hybrid DFT (HSE06) predicts that trigonal cadmium zinc telluride Cd2ZnTe3 (P3m1) has a calculated minimum direct energy gap of 1.542 eV.

DD-RSH-CAM predicts that MgAl2Se4 (R-3m) has a calculated minimum direct energy gap of 2.498 eV.

GW (G0W0 from r2SCAN) predicts that beta-Ga2O3 (C2/m) (-1% uniaxial strain along [010]) has a calculated minimum direct energy gap of 4.646 eV. As measured, unstrained Ga2O3 (β, C2/m) has a smallest direct gap of 4.9 eV (ARPES).

HSE06+D3 gives tetragonal SiBr4 (I-42m) (pressure: 1 GPa) a calculated minimum direct energy gap of 5.566 eV.

GW (G0W0 from r2SCAN) predicts that trigonal Sb4Se4BrCl3 (P3m1) ([1-100] axis strained uniaxially by -1.2%) has a calculated minimum direct energy gap of 1.607 eV.

vdW-DF2 gives Cs3SO4F (P-43m) a calculated minimum direct energy gap of 4.271 eV.

MS1 predicts that CsC2O2 (C2/m) (-2.4% uniaxial strain along [010]) has a calculated minimum direct energy gap of 3.412 eV.

hybrid DFT (HSE06) gives tetragonal cesium silver chloride Cs3Ag2Cl (P4/mmm) a calculated minimum direct energy gap of 1.204 eV.

hybrid DFT (HSE06) gives tetragonal lithium strontium silver oxide LiSr2AgO4 (P4/mmm) a calculated minimum direct energy gap of 2.219 eV.

optB88-vdW predicts that monoclinic CO2 (C2) (under biaxial strain of -3% in the (001) plane) has a calculated minimum direct energy gap of 7.738 eV.

DFT (r2SCAN) predicts that monoclinic magnesium zinc mercury sulfide MgZnHg2S4 (Cm) has a calculated minimum direct energy gap of 0.993 eV.

HSE12s gives SrCO3 (R3m) (+2% uniaxial strain along [1-100], other dimensions held) a calculated minimum direct energy gap of 6.869 eV, a strain energy E_s of 2.266 meV per atom and a σ (uniaxial, tension positive) of 2.726 GPa.

DFT (LDA) predicts that trigonal strontium calcium sulfide Sr2CaS3 (P-3m1) has a calculated minimum direct energy gap of 2.838 eV.

hybrid DFT (HSE06) gives monoclinic In4Al2AsPSb4 (C2) (pressure: 3 GPa) a calculated minimum direct energy gap of 0.895 eV.

DFT (r2SCAN) predicts that tetragonal ordered Mg0.5Zn0.5Te (P-4m2) (+2.4% [001] uniaxial strain, lateral dimensions fixed) has a calculated minimum direct energy gap of 2.013 eV.

hybrid DFT (HSE06) predicts that tetragonal strontium sulfide SrS3 (P-421m) has a calculated minimum direct energy gap of 2.644 eV.

WC gives rhombohedral HgAl4Sb4S (R3m) a calculated minimum direct energy gap of 0.423 eV.

BEEF-vdW predicts that tetragonal K2MgGeO4 (I-4) has a calculated minimum direct energy gap of 3.614 eV.

DFT (r2SCAN) gives roquesite (CuInS2) (pressure: 3 GPa) a calculated minimum direct energy gap of 0.503 eV. Measurements on CuInS2 (I-42d) at ambient pressure find a band gap of 1.5 eV (optical absorption and thermoreflectance).

DD-RSH-CAM gives rhombohedral beryllium cadmium zinc sulfide BeCd2ZnS4 (R3m) ([11-20] axis strained uniaxially by -1.2%) a calculated minimum direct energy gap of 3.061 eV.

revPBE0 predicts that orthorhombic rubidium sodium potassium hydride Rb2NaKH4 (Cmmm) has a calculated minimum direct energy gap of 4.575 eV, a G_VRH of 7.25 GPa, an aggregate Young's modulus Y (VRH) of 17.85 GPa, a ν_VRH of 0.232, a polycrystalline longitudinal sound velocity of 3.212 km/s and a transverse sound velocity v_t of the polycrystalline aggregate of 1.898 km/s.

GLLB-SC predicts that MgCd4ZnTe6 (P3m1) has a calculated minimum direct energy gap of 1.557 eV.

DFT (r2SCAN) predicts that triclinic yttrium scandium tungsten oxide YSc5WO12 (P1) ((001) in-plane biaxial strain of +2%, no out-of-plane cell relaxation) has a calculated minimum direct energy gap of 3.704 eV.

DD-RSH-CAM predicts that alpha-Li3BN2 (pressure: 15 GPa) has a calculated minimum direct energy gap of 6.329 eV.